Calculated properties

At the PET-MAD-S 1.6 (machine-learned potential) level, ordered AlP0.375As0.625 (Cm, no. 8) (Cm-type order, 50% pairs of dissimilar atoms) shows a relative energy taking the Cm atomic ordering with 46% unlike-species pairs as zero of -1.409 meV per atom. At the DFT (PBEsol) level, Cd8Ni3Ir3 (C2/m, no. 12) (remark: doubtful: it includes the strain energy of another functional's geometry) shows a heat of formation of 0.16 eV per atom. At the DFT (PBE) level, gamma''-FeN (under biaxial strain of +0.5% in the (001) plane) shows an average volume per atom of 9.5 Å3/atom. Experimentally, unstrained FeN (F-43m) has a volume of 9.99 Å³/atom (diffraction). At the LAK level, Al3Cu (P4/mmm, no. 123) shows an electronic density of states near the Fermi level (within about 0.2 eV) of 0.282 states/eV per atom and an energy per atom referenced to the C2/m structure of -31.32 meV per atom. According to SevenNet-0 (machine-learned potential), AlInO3 (R3c, no. 161) has a G_Hill of 81.34 GPa, a Hill-averaged Young's modulus of 208.9 GPa, an elastic modulus C11 of 325.4 GPa, an elastic modulus C12 of 140.4 GPa, an elastic modulus C13 of 86.78 GPa and an elastic modulus C33 of 218.6 GPa. At the PET-MAD-S 1.6+D3(BJ) (machine-learned potential) level, Be3CS (P3m1) (-3.6% biaxial strain in the (0001) plane) (remark: doubtful: it relaxed to a cell whose proportions differ from the given one's by over 8%) shows an average volume per atom of 10.5 Å3/atom. According to revPBE, MgPbSSe (Pmm2, no. 25) (remark: doubtful) has an orientationally averaged effective hole mass (harmonic average) of 0.564 m_0. At the DFT (PBE) level, Pb2Ge2C (Cm) (on the lattice of Sn2Ge2C) (remark: doubtful) shows an electronic density of states near the Fermi level (within about 0.2 eV) of 0.315 states/eV per atom. At the B3LYP level, In3Sb2As (P3m1, no. 156) (shear strain of +2.25% between the [0001] and [11-20] directions) (remark: doubtful: the run may have ended in a false, metastable or unconverged electronic or spin state) shows a calculated E_g of 0.51 eV. At the SevenNet-0 (machine-learned potential) level, In2Ag9Au (Cmmm, no. 65) (at 6 GPa) shows an average volume per atom of 17.6 Å3/atom. According to DFT (PBE), ReFe2Si (Fm-3m) has a magnetic moment of 0.66 μB/atom. At the MACE-MPA-0+D3(BJ) (machine-learned potential) level, AlGa5As6 (Cm, no. 8) (under biaxial strain of -1.5% in the (001) plane) shows a ΔE vs. the undeformed cell of 5.244 meV per atom and a mean in-plane stress σ_∥ (positive = tensile) of -2.503 GPa.